- Ni8Li (I4/mmm): HISS calculated energy gap 0.00 eV
- η-Cu2In: GGA-PBEsol near-Fermi-level density of states (DOS, window half-width ≈ 0.2 eV) 0.171 states/eV per atom
- C17H10FN3O2 (P-1), under 3 GPa: r2SCAN+D3(BJ) (remark: without LO-TO splitting) maximum zone-center phonon frequency (no LO-TO splitting) 3303 cm⁻¹
- LaF2I (R-3m), +1.5% isotropic strain within the (0001) plane: r2SCAN+D3(BJ) V/N 22.6 Å^3/atom
- Cd4AtI7 (Cm): r2SCAN+rVV10 V/N 36.2 Å^3/atom
- RhB2 (Pmmn): r²SCAN near-Fermi-level density of states (DOS, window half-width ≈ 0.2 eV) 0.446 states/eV per atom
- Ti2Si3 (P-4c2): r²SCAN mass per unit volume 3.576 g cm⁻³, mean nearest-neighbor separation 2.459 Å, cell length a 5.882 Å, c-axis length 9.665 Å, first-shell ⟨d⟩ at the Ti site 2.683 Å
- PtAu2InBi (P3m1): DFT-LDA (remark: doubtful: it includes the strain energy of another functional's geometry) formation energy from the elements 0.07 eV atom⁻¹
- CsLiZrF6 (P312), +3% biaxial strain in the (0001) plane, other dimensions held: revTPSS hole effective mass (harmonic mean over directions) 3.403 m_0
- Cu2HfTe3 (C2/m), uniaxially strained by -2.4% along [100]: r²SCAN V/N 24.7 Å^3/atom; vs observed: unstrained Cu2HfTe3 (C2/m): volume 24.42 Å³/atom (diffraction)
- Ti5W4 (I4/mmm): r²SCAN near-Fermi-level density of states (DOS, window half-width ≈ 0.2 eV) 1.342 states/eV per atom
- ZrW2 (P63/mmc): GGA-PBEsol bulk modulus B 225 GPa